LDA predicts that LaScNi2Ga2 (space group C2/m) has a density of states N(E) averaged over approximately EF ± 0.4 eV of 0.787 states/eV per atom. MS-PBEl predicts that TiWC2 (space group P-6) has a density of states N(E) averaged over approximately EF ± 0.4 eV of 0.574 states/eV per atom. HSE06 gives Sc2Y2As3S (space group Cmmm) a density of states N(E) averaged over approximately EF ± 0.4 eV of 0.219 states/eV per atom, a maximum zone-centre phonon frequency ω_max of the modelled cell of 309.1 1/cm and a mixing enthalpy with respect to Cmmm Sc4As3S and Cmmm Y4As3S of 56.91 meV atom⁻¹. PBEsol predicts that spinel V2MgO4 (space group Fd-3m) (+3% (001) biaxial strain, out-of-plane dimension fixed) (remark: not the ground state) has a density of states N(E) averaged over approximately EF ± 0.4 eV of 0.649 states/eV per atom, an electron spin polarization in an energy window around EF of 86.18 %, a largest local spin magnetic moment μ_spin of 1.601 μB, a strain energy Es of 20.49 meV atom⁻¹ and a mean biaxial stress (tension positive) of 9.701 GPa. As measured, V2MgO4 (Fd-3m) has an ordered moment of 0.47 μB (for V, the component along c, at a low temperature, by neutron diffraction, on a single crystal). r2SCAN gives PdSrAs (space group Cmcm) (remark: doubtful) a density of states N(E) averaged over approximately EF ± 0.4 eV of 0.559 states/eV per atom. r2SCAN predicts that Hg4CaSr (space group Cm) has a density of states N(E) averaged over approximately EF ± 0.4 eV of 0.520 states/eV per atom and a maximum zone-centre phonon frequency ω_max of the modelled cell of 165.5 1/cm. rVV10 predicts that Pt2PdFe (space group P4/mmm) has a density of states N(E) averaged over approximately EF ± 0.4 eV of 1.098 states/eV per atom, an electron spin polarization in an energy window around EF of -43.01 % and a largest local spin magnetic moment μ_spin of 3.146 μB. r2SCAN predicts that HgCdSe2 (space group P4/mmm) has a density of states N(E) averaged over approximately EF ± 0.4 eV of 0.270 states/eV per atom and a maximum zone-centre phonon frequency ω_max of the modelled cell of 163.6 1/cm. PBEsol gives Fe2NiTe3 (space group R-3c) a density of states N(E) averaged over approximately EF ± 0.4 eV of 0.936 states/eV per atom, a G_Hill of 63.26 GPa, a polycrystalline Young's modulus (Hill) of 164.1 GPa, a maximum zone-centre phonon frequency ω_max of the modelled cell of 247.6 1/cm, a Poisson's ratio (Voigt–Reuss–Hill average) of 0.297 and an isotropic aggregate VP of 4.915 km s⁻¹. PBEsol predicts that Pb2SiC3 (space group P3m1) has a density of states N(E) averaged over approximately EF ± 0.4 eV of 0.156 states/eV per atom and a maximum zone-centre phonon frequency ω_max of the modelled cell of 882.2 1/cm. r2SCAN gives Ni4AuPdRh2Ge4 (space group I4mm) (ε_biax = +0.8% in the (001) plane) a density of states N(E) averaged over approximately EF ± 0.4 eV of 0.313 states/eV per atom, a strain energy Es of 1.401 meV atom⁻¹ and a mean biaxial stress (tension positive) of 2.001 GPa. HSE12 predicts that Al2Co (space group P4/mmm) has a density of states N(E) averaged over approximately EF ± 0.4 eV of 0.221 states/eV per atom and a maximum zone-centre phonon frequency ω_max of the modelled cell of 426.2 1/cm. r2SCAN predicts that Ti6Nb2VZn3 (space group Cmmm) has a density of states N(E) averaged over approximately EF ± 0.4 eV of 1.258 states/eV per atom. PBEsol predicts that Ru3Ta2 (space group Fmmm) has a density of states N(E) averaged over approximately EF ± 0.4 eV of 0.689 states/eV per atom. r2SCAN gives Al2Mo5TiC4 (space group P3m1) (with the lattice vectors of TiNb5Al2C4) a density of states N(E) averaged over approximately EF ± 0.4 eV of 0.692 states/eV per atom. LDA gives W3NbSi8 (space group Pmmm) a density of states N(E) averaged over approximately EF ± 0.4 eV of 0.223 states/eV per atom. HSE06 gives Sc4Ni3Mg (space group Im-3m) a density of states N(E) averaged over approximately EF ± 0.4 eV of 0.466 states/eV per atom. PBEsol gives Ru2CaBa3O9 (space group P-3m1) a density of states N(E) averaged over approximately EF ± 0.4 eV of 0.599 states/eV per atom. r2SCAN gives Ti2NbAl9 (space group Fmmm) a density of states N(E) averaged over approximately EF ± 0.4 eV of 0.335 states/eV per atom. LDA gives Al6Ga3ZrHf2 (space group Fmmm) (4 GPa) a density of states N(E) averaged over approximately EF ± 0.4 eV of 0.311 states/eV per atom. r2SCAN predicts that NbO2 (space group Pa-3) has a density of states N(E) averaged over approximately EF ± 0.4 eV of 0.800 states/eV per atom and a maximum zone-centre phonon frequency ω_max of the modelled cell of 543.6 1/cm. PBEsol predicts that In2CuTi2Zr (space group I4/mmm) has a density of states N(E) averaged over approximately EF ± 0.4 eV of 0.944 states/eV per atom, a G_Hill of 52.21 GPa, a polycrystalline Young's modulus (Hill) of 136.0 GPa, a C11 of 170.2 GPa, a C12 of 78.37 GPa and a C13 of 92.07 GPa. r2SCAN+D3(BJ)-ATM gives Sn2AlAg3Sr6 (space group C2) a density of states N(E) averaged over approximately EF ± 0.4 eV of 0.627 states/eV per atom and a mixing enthalpy with respect to Amm2 Sr2AgAl and Amm2 Sr2AgSn of -4.915 meV atom⁻¹. BEEF-vdW gives Cu2Ag2TiZr3 (space group I4mm) a density of states N(E) averaged over approximately EF ± 0.4 eV of 0.624 states/eV per atom and a mixing enthalpy with respect to P4mm Ti2AgCu and P4mm Zr2AgCu of 16.35 meV atom⁻¹. WC gives Sc6AlGaN2 (space group Fm-3m) a density of states N(E) averaged over approximately EF ± 0.4 eV of 0.446 states/eV per atom. optB86b-vdW gives BiSnHgAs (space group I212121) a density of states N(E) averaged over approximately EF ± 0.4 eV of 0.240 states/eV per atom. HISS+SOC gives Sc4Hf2AlInC2 (space group I4/mmm) a density of states N(E) averaged over approximately EF ± 0.4 eV of 0.319 states/eV per atom and a mixing enthalpy with respect to P4/mmm Sc2HfInC and P4/mmm Sc2HfAlC of 1.262 meV atom⁻¹. HSE06 predicts that Ca4Au4BiSb3 (space group P-43m) (on the lattice of Sr4Au4BiSb3) has a density of states N(E) averaged over approximately EF ± 0.4 eV of 0.058 states/eV per atom. rVV10 predicts that Sn4SeS5 (space group Pm) has a density of states N(E) averaged over approximately EF ± 0.4 eV of 0.434 states/eV per atom, a maximum zone-centre phonon frequency ω_max of the modelled cell of 258.3 1/cm and a mixing enthalpy with respect to R-3m Sn2Se3 and R-3m Sn2S3 of -1.264 meV atom⁻¹. WC gives GaAl5N5P (space group P3m1) (+1% biaxial strain in the (0001) plane) a density of states N(E) averaged over approximately EF ± 0.4 eV of 0.081 states/eV per atom. HSE06+D3(BJ) gives SnTi4GeAs2Te4 (space group I-42m) (3 GPa) a density of states N(E) averaged over approximately EF ± 0.4 eV of 0.297 states/eV per atom. HSE06 predicts that PtRuTi4Si4 (space group C2/m) has a density of states N(E) averaged over approximately EF ± 0.4 eV of 0.525 states/eV per atom, a G_Hill of 98.49 GPa, a polycrystalline Young's modulus (Hill) of 251.4 GPa, a maximum zone-centre phonon frequency ω_max of the modelled cell of 513.5 1/cm, a mixing enthalpy with respect to Immm Ti2RuSi2 and Immm Ti2PtSi2 of 5.897 meV atom⁻¹ and a Poisson's ratio (Voigt–Reuss–Hill average) of 0.276.